Simulation summary

| formula | space group | system | method | remark | result | lab value |
|---|---|---|---|---|---|---|
| CsAgBr3 | I4/mmm | - | HSEsol | - | calculated E$_{gap}$ 0.15 eV | - |
| NiMn$_3$Sb$_2$ | P4/nmm | - | r2SCAN | the magnetic order is undecided | magnetic moment per atom 0.62 μB per atom | - |
| ordered Ta$_{1.5}$Nb$_{0.5}$Te | Pmma | - | r2SCAN+rVV10 | the magnetic order is undecided | max. atomic moment 0.15 μB; volume magnetization μ$_{0M}$ 0.03 T; absolute value of the spin polarization at E$_F$ 33 %; energy of the lowest non-ferromagnetic order relative to the ferromagnetic state 1 meV per magnetic atom | - |
| FeCaC$_2$ | Amm2 | - | r2SCAN | - | calculated E$_{gap}$ 0.29 eV | - |
| LaPtSi | Imm2 | - | r2SCAN | - | volumetric mass density 9.58 g/cm^3; cohesive energy 5.93 eV atom⁻¹; N(E$_F$) 0.415 per eV per atom | - |
| Mo$_2$Na$_3$Br$_9$ | Cm | - | r2SCAN+rVV10 | - | max. atomic moment 1.85 μB; volume magnetization μ$_{0M}$ 0.00 T | - |
| MgLiSi$_3$N$_5$ | P2$_1$ | - | PBE | - | volumetric mass density 3.02 g/cm^3; formation energy ΔE$_{cp}$ relative to the most competing phases 70 meV per atom; cohesive energy 5.38 eV atom⁻¹ | - |
| LiH$_5$TeO$_6$ | P1 | - | r2SCAN+rVV10 | - | mean atomic volume 8.0 Å³ per atom | - |
| PdRh$_2$Ca$_2$Si | C2/m | - | r2SCAN | - | formation energy -0.77 eV atom⁻¹ | - |
| Be$_3$CuMnTi | P6$_3$mc | - | r2SCAN | - | max. atomic moment 3.11 μB; volume magnetization μ$_{0M}$ 0.36 T; absolute value of the spin polarization at E$_F$ 93 %; energy of the lowest non-ferromagnetic order relative to the ferromagnetic state 59 meV per magnetic atom | - |
| MnNi$_3$O$_5$ | C2/m | - | r2SCAN+U | - | max. atomic moment 2.49 μB; volume magnetization μ$_{0M}$ 0.00 T; energy of the lowest non-ferromagnetic order relative to the ferromagnetic state -67 meV per magnetic atom | - |
| FeO$_3$H$_3$ | R3c | - | r2SCAN | - | largest altermagnetic splitting between spin-up and spin-down bands 0.12 eV; energy of the lowest non-altermagnetic order relative to the lowest altermagnetic order 67.4 meV per magnetic atom | - |
| MnFeO$_4$H | C2/m | - | r2SCAN+rVV10 | - | formation energy -1.69 eV atom⁻¹ | - |
| AlTl$_2$LiF$_6$ | P4/mmm | - | HSE06 | - | calculated E$_{gap}$ 5.03 eV | - |
| eriochalcite (CuCl$_2$·2H$_2$O) | - | - | r2SCAN+rVV10 | - | mean atomic volume 11.9 Å³ per atom | volume = 12.48 Å³/atom (diffraction) |
| Co$_3$Fe | Pm$\bar{3}$m | - | r2SCAN | - | modulus of rigidity (G) 68 GPa; modulus of elasticity 182 GPa | - |
| V$_4$KO$_9$ | P$\bar{4}$ | - | a learned potential, on a structure that the potential relaxed and DFT didn't | - | equilibrium volume V$_0$ from ML force field relaxation only (no DFT relaxation) 16.65 Å³ per atom; MLIP formation energy (MLIP-relaxed structure, no DFT relaxation) -2.415 eV atom⁻¹; ΔE$_{MLIP}$ vs. competing phases (MLIP-relaxed, not DFT-relaxed) 75 meV per atom | - |
| H$_2$SO$_4$ | P2$_1$/c | - | r2SCAN+D4 | - | mean atomic volume 10.1 Å³ per atom | H2SO4 (C2/c): volume = 11.15 Å³/atom (diffraction) |
| RuYB$_3$ | Cmcm | spin polarization neglected | PBE | - | modulus of rigidity (G) 112 GPa; modulus of elasticity 263 GPa | - |
| Ag2NiBr6 | R-3 | - | HSE06 | - | calculated E$_{gap}$ 0.00 eV | - |
| Si$_4$BC$_4$S | P3m1 | - | r2SCAN+rVV10 | - | calculated E$_{gap}$ 1.62 eV | - |
| CsCuF5 | Cc | - | r2SCAN | - | calculated lowest direct bandgap 0.99 eV | - |
| CsAl2NbO6 | P-1 | - | r2SCAN | - | formation energy -2.94 eV atom⁻¹ | - |
| Mn$_2$Li$_2$OSe$_2$ | I4/mmm | - | r2SCAN+rVV10 | - | formation energy -1.36 eV atom⁻¹ | - |